We ran r²SCAN on L12 PdAu3 and found that its ΔEf is -0.1 eV atom⁻¹. Experimentally, PdAu3 (alloy, Fm-3m) has a formation enthalpy of -32 kJ/mol (298 K, direct reaction calorimetry). We ran revPBE on Ni3TeO6 (nickel orthotellurate) (R3) and found that its ΔEf is -0.7 eV atom⁻¹. Experimentally, it has a formation enthalpy of -1265 kJ/mol, or -1.311 eV/atom (powder, 298 K, transpiration vapour pressure).